- MoW₃S₄Te₄ (Pm): LAK (remark: doubtful: it includes the strain energy of another functional's geometry) E_f -0.3 eV per atom
- AsNbO4 (P-1): DFT (PBEsol) (remark: doubtful) direction-averaged hole mass mh (harmonic mean) 1.946 m0
- Pt₂TiSeTe₅ (P3m1), fixed HfPt₂SeTe₅ cell: DFT (LDA) density of states within about 0.2 eV of the Fermi energy 0.504 states/eV per atom, largest local magnetic moment (spin contribution) 0.004 μ_B
- MoNbSe₂Te₂, free-standing 2D crystal: DFT (PBE) calculated band-gap energy 0.0 eV
- NbSnO4 (R-3m): SevenNet-l3i5 (machine-learned potential) frequency of the lowest Γ-point optical mode (negative values denote imaginary frequencies) 50.54 cm⁻¹
- rhombohedral perovskite NbKO₃, (0001) biaxial strain, ε = +1%: SCAN total energy per atom referenced to zero strain 2.060 meV per atom, mean in-plane stress (negative in compression) 2.770 GPa
- OsPAs (Pmn2₁), at p = 4 GPa: DFT (PBEsol) calculated band-gap energy 0.7 eV
- Sc5AlN6 (C2/m): DFT (PBEsol) (remark: doubtful: it includes the strain energy of another functional's geometry) E_f -1.9 eV per atom
- PtCo₆Mn (P4/mmm), (100) biaxial strain, ε = +1.5%: PBE+rVV10L calculated band-gap energy 0.0 eV
- cubic perovskite ZrSrO₃, at p = 5 GPa: r²SCAN+SOC cell volume per atom 14 Å3/atom [experiment: ZrSrO3 (Pnma) at ambient pressure: volume = 13.79 Å³/atom (diffraction)]
- TiKRbCl₆ (F4̄3m), +0.5% strain applied along the [001] axis: PET-OMAD-S (machine-learned potential) total energy per atom referenced to zero strain 0.032 meV per atom, σ_uniaxial (tensile > 0) 0.074 GPa
- Ge₃Si₂C₃ (Pm): GFN1-xTB (tight binding) density of states within about 0.2 eV of the Fermi energy 0.050 states/eV per atom
- Bi2OTe2 (P4/nmm): DFT (PBE) a 4.227 angstrom, lattice parameter c 16.36 angstrom, density 7.831 g/cm³, mean nearest-neighbor separation 2.751 angstrom
- tetragonal HfO₂, (001) biaxial strain, ε = +1.5%: DFT (LDA) total energy per atom referenced to zero strain 9.019 meV per atom, mean in-plane stress (negative in compression) 9.340 GPa
- Ru8GeSi7 (Cm): MACE-MPA-0 (machine-learned potential) frequency of the lowest Γ-point optical mode (negative values denote imaginary frequencies) 103.0 cm⁻¹
- TaAl5 (P-3m1): DFT (PBE) cell volume per atom 17 Å3/atom
- Y2GeO5 (C2/c), +1.6% biaxial strain in the (001) plane, other dimensions held: DFT (PBE) electron effective mass 0.46 m0
- NiPtCoFe (Pmmm): RPBE E_f -0.2 eV per atom
- gamma-P₃N₅ (Imm2): DFT (LDA) cell volume per atom 9 Å3/atom [experiment: volume = 9.25 Å³/atom (diffraction)]
- NbAlO₄ (Pbcn), (001) biaxial strain, ε = -1.2%: DFT (PBEsol) cell volume per atom 10 Å3/atom
- MnS (Cmc21): r²SCAN0 largest local magnetic moment (spin contribution) 4.400 μ_B [experiment: MnS (α, Fm-3m): ordered moment = 5 μB (for Mn, low temperature, neutron diffraction)]
- RuCo (P4/mmm): DFT (PBEsol) E_f 0.2 eV per atom
- HfNb2VO8 (Cmmm): SevenNet-l3i5 (machine-learned potential) cell volume per atom 12 Å3/atom
- AlIn₃B₂N₆ (Cm), at p = 10 GPa: DFT (PBEsol) calculated band-gap energy 0.7 eV
- VTiZr₂Si₄ (Pmm2): DFT (PBEsol) cell volume per atom 16 Å3/atom
- ordered GeS₀.₅Se₀.₅ (Pmn2₁): DFT (PBE) direction-averaged hole mass mh (harmonic mean) 0.361 m0
- ZrTi₅N₆ (P3̄m1): DFT (PBEsol) density of states within about 0.4 eV of the Fermi energy 0.410 states/eV per atom
- AlGa₂ScO₆ (R3): MACE-MPA-0+D3(BJ) (machine-learned potential) E_f -2.8 eV per atom
- Be₂CaAs₂ (P3̄m1), -1% strain applied along the [0001] axis: PET-OMAD-S+D3(BJ) (machine-learned potential) (remark: without LO-TO splitting) top zone-centre optical mode 492 cm⁻¹
- MgI₂, free-standing 2D crystal, uniaxial strain of +1.6% in the sheet plane, transverse to the shortest primitive vector: MACE-MPA-0 (machine-learned potential) total energy per atom referenced to zero strain 1.089 meV per atom, uniaxial stress (tension positive) 0.417 N/m
- Ga₂YN₃ (P3̄m1): DFT (LDA) (remark: without LO-TO splitting) top zone-centre optical mode 630 cm⁻¹
- AlGa₃P₃Sb (Pmm2), fixed Ga₃AlAs₃Sb cell: rSCAN electron effective mass 0.09 m0